| compound | space group | case | functional | remark | atomic volume [Å³/atom] | expt. |
|---|---|---|---|---|---|---|
| Ba2Fe2OS2F2 | I4/mmm | - | DFT (PBEsol) | - | 17.3 | volume 18.03 Å³/atom (diffraction) |
| ZnSn5O6 | P4mm | - | rev-vdW-DF2 | - | 17.8 | - |
| SiGeN2O | Cc | -1% uniaxial strain along [100] | DFT (PBE) | - | 13.1 | - |
| V2W3N5 | P-6m2 | - | DFT (PBE) | - | 9.7 | - |
| HfZr2TaMo2 | Imm2 | +3% biaxial strain in the (001) plane | DFT (PBEsol) | - | 19.5 | - |
| CuAsTe | Pnma | - | DFT (LDA) | - | 23.6 | - |
| GaAl6P7 | I-4m2 | - | PET-OMat-S+D3(BJ) (machine-learned potential) | - | 20.2 | - |
| TiMoS4 | P-6m2 | -0.75% uniaxial strain along [1-100] | PBE+D3(BJ) | - | 17.7 | - |
| TaNbS5 | Pmm2 | - | DFT (PBE) | - | 22.9 | - |
| CdCuSSe | P3m1 | at 4 GPa | DFT (r2SCAN) | - | 21.0 | - |
| Ba3Sn2As4 | P21/c | +2.4% uniaxial strain along [001] | DFT (LDA) | - | 31.8 | unstrained Ba3Sn2As4 (P21/c): volume 32.65 Å³/atom (diffraction) |
| Ta3Nb5N8 | Pm | at 8 GPa | DFT (PBEsol) | - | 10.2 | - |
| NbNiSi2 | Pmm2 | - | PET-OMat-S (machine-learned potential) | - | 14.1 | - |
| Ga5AlN6 | R3 | +0.5% uniaxial strain along [0001] | GFN1-xTB (tight binding) | - | 12.9 | - |
| In4Ga3P7 | R3m | - | DFT (PBE) | - | 24.0 | - |
| NaAg2 | Fd-3m | at 2.5 GPa | DFT (PBEsol) | doubtful | 19.4 | NaAg2 (Fd-3m) at ambient pressure: volume 20.72 Å³/atom (diffraction) |
| In2GaAs3 | P63mc | +0.5% biaxial strain in the (0001) plane | PBEsol+D3(BJ) | - | 25.8 | - |
| LaBiAl2O6 | I-42m | - | DFT (PBE) | - | 11.1 | - |
| Ru7Ni | P4/mmm | - | PET-OMat-S (machine-learned potential) | - | 13.9 | - |
| HfZr3O8 | Amm2 | - | SevenNet-0 (machine-learned potential) | - | 11.6 | - |
| α-BeSO4 | - | at 6 GPa | PET-OMAD-S (machine-learned potential) | - | 10.2 | BeSO4 (I-4) at ambient pressure: volume 11.59 Å³/atom (diffraction) |
| Sn2Si2CGe3 | R3m | - | GFN1-xTB (tight binding) | - | 21.6 | - |
| spinel ZnCo2S4 | - | - | DFT (PBEsol) | - | 15.3 | - |
| AlCNi3 | Pm-3m | +4.5% uniaxial strain along [110] | DFT (PBEsol) | - | 10.5 | - |
| InBN2 | P-4m2 | - | DFT (LDA) | - | 9.8 | - |
| Sb2Te3 | R-3m | - | SevenNet-l3i5+D3(BJ) (machine-learned potential) | - | 31.4 | volume 31.24 Å³/atom (diffraction) |
| HfNb3O8 | Pmmm | +1.6% biaxial strain in the (001) plane | DFT (PBE) | - | 12.6 | - |
| YGaN2 | P-4m2 | - | DFT (LDA) | - | 14.2 | - |
| cubic LaFeO3 | Pm-3m | at 7.5 GPa | DFT (r2SCAN) | doubtful | 11.2 | LaFeO3 (Pnma) at ambient pressure: volume 12.11 Å³/atom (diffraction) |
| YNbO4 | P2/c | +0.75% biaxial strain in the (010) plane | PET-OMat-S+D3(BJ) (machine-learned potential) | - | 12.4 | unstrained YNbO4 (C2/c): volume 12.36 Å³/atom (diffraction) |
| palladinite (PdO) | - | - | DFT (PBEsol) | - | 12.3 | volume 12.23 Å³/atom (diffraction) |
| Ge2SiN4 | Cc | - | DFT (PBE) | - | 11.0 | - |